Li in #166 by WC -> volume per atom 20.1 Å³/atom; vs experiment: Li (Im-3m): volume = 21.61 Å³/atom (293 K, diffraction)
diamond cubic Si by HSEsol -> computed Eg^dir 3.307 eV; vs experiment: smallest direct gap = 3.4 eV (298 K, at Γ)
ordered ZrGe₀.₅Si₀.₅O₄ in #82 by HSE06@PBE -> computed band gap 6.03 eV
gamma-TiCu in #129, (100) surface, 7.8 Å thick film by DFT (r2SCAN) -> N(E) within ~0.2 eV of EF 0.864 states/eV per atom
SnSi2Ge3 in Cm, neutral Ge vacancy (site 4 of 4), 36-atom cell by HSEsol -> highest spin magnetic moment among all atomic sites 0.008 μB
GeSiC in #156, (11-20) surface, 5.0 Å thick film by DFT (PBE) -> γ_surf 0.81 J/m²
tetradymite-type Bi₂Te₂Se in #166, isolated sheet, 2 monolayers by vdW-DF2 -> ionization energy 5.55 eV
Mg₄AsBr₄Cl in #174 by PET-OMAD-S+D3(BJ) (machine-learned potential) -> ΔEf -1.36 eV/atom
Ge2SbAuTe5 in P3m1, (11-20) surface, 8.6 Å film by DFT (PBE) -> computed band gap 0.37 eV
K2BiSbO6 in R3 by DFT (PBE) -> mixing energy relative to KSbO₃ and KBiO₃ in the R-3 structure 1.971 meV/atom
SnPbAl₄O₈ in #6 by DFT (PBEsol) -> computed band gap 3.57 eV
NbAlN2 in P-3m1, (11-20) surface, 5.8 Å film by DFT (PBEsol) -> N(E) within ~0.2 eV of EF 0.271 states/eV per atom
Be₄ReGa in #216, Li on the Ga site (LiGa), substituted fraction x = 1/8 by DFT (PBE) (remark: doubtful: it includes the strain energy of another functional's geometry) -> energy of substitution 0.63 eV
La₃Al₂GaO₉ in #164, neutral vacant La site (VLa) (site 1 of 2), vs. pure elements, 45 atoms/cell by DFT (PBE) -> formation energy E_f 11.41 eV
YMn₆Sn₃SiGe₂ in #187 by MACE-MPA-0 (machine-learned potential) -> volume per atom 16.2 Å³/atom
CuFeOSe in #156, (11-20) surface, 5.2 Å thick film by revPBE (remark: not the ground state) -> net magnetic moment μ 0.89 Bohr magnetons per atom
Ta2NbN3 in P-62m, (10-10) surface, 9.0 Å film by SevenNet-0 (machine-learned potential) -> γ_surf 1.94 J/m²
L11 NiCu, (10-10) surface, 4.4 Å thick film by DFT (PBE) -> γ_surf 1.89 J/m²
rock-salt NaCl, (110) surface, 6.0 Å thick film by PBE+rVV10L -> electron affinity (EA) 2.16 eV; vs experiment: NaCl (rock salt, Fm-3m): electron affinity = 0.5 eV (single crystal, from lowering of Na work function at Na colloids in NaCl, photoconductivity versus photoemission threshold)
α-Mg₃Bi₂ in #164, (11-20) surface, 7.0 Å thick film by MACE-MPA-0+D3(BJ) (machine-learned potential) -> γ_surf 0.65 J/m²
ZrNI in R-3m, sheet, 2 layers by PET-OMat-S+D3(BJ) (machine-learned potential) -> cleavage energy Ecl 0.38 J/m²
ScAl₃C₃ in #194, neutral vacant Al site (VAl) (4-fold site), vs. pure elements, 42 atoms/cell by DFT (PBEsol) (remark: doubtful) -> formation energy E_f 5.51 eV
PtSTe in P3m1, (11-20) surface, 3.8 Å film by DFT (PBE) -> mean nearest-neighbor separation 2.334 Å, separation of the film's two opposite outermost atomic planes 2.727 Å, shortest nearest-neighbor distance 2.260 Å
Ta₂Ga₃ in #83, (100) surface, 22.1 Å thick film by DFT (r2SCAN) -> N(E) within ~0.2 eV of EF 0.441 states/eV per atom
SrTiO₃ in #6, Bi on the Ti site (BiTi), substituted fraction x = 1/6 by DFT (r2SCAN) -> total spin magnetic moment of the cell 1 μB, highest spin magnetic moment among all atomic sites 0.131 μB
Zn₃SeTe₂ in #156, (11-20) surface, 4.3 Å thick film by DFT (r2SCAN) -> mean nearest-neighbor separation 2.476 Å, separation of the film's two opposite outermost atomic planes 2.731 Å, shortest nearest-neighbor distance 2.376 Å
ordered Mg₀.₅Cd₀.₅O in #123 by PET-MAD-S 1.6 (machine-learned potential) -> θD from the mean sound velocity 513.2 K
TaWMo₃ in #8 by PET-OMat-S (machine-learned potential) -> lowest Γ-point phonon frequency excluding acoustic modes (imaginary reported as negative) 134.6 cm⁻¹
ordered Sn₀.₁₂₅Si₀.₈₇₅ in #8 by GFN1-xTB (tight binding) -> highest Γ-point phonon frequency of the simulation cell 454.5 cm⁻¹, mixing energy relative to Si and Sn in the P63/mmc structure 31.75 meV/atom
half-Heusler HfNiSn in #216, (110) surface, 10.8 Å thick film by PW91 (remark: doubtful: it includes the strain energy of another functional's geometry) -> γ_surf 2.04 J/m²
Na₂PtH₄ in #139 by DFT (PBE) -> electron band mass 0.55 m0
NaYAgIn, (110) film, about 8 Å thick, with Tl for the outermost In by DFT (PBE) -> mean nearest-neighbor separation 3.114 Å, thickness between the outermost atoms 5.690 Å, first-neighbor distance from a substitutional site to the film's host atoms 3.230 Å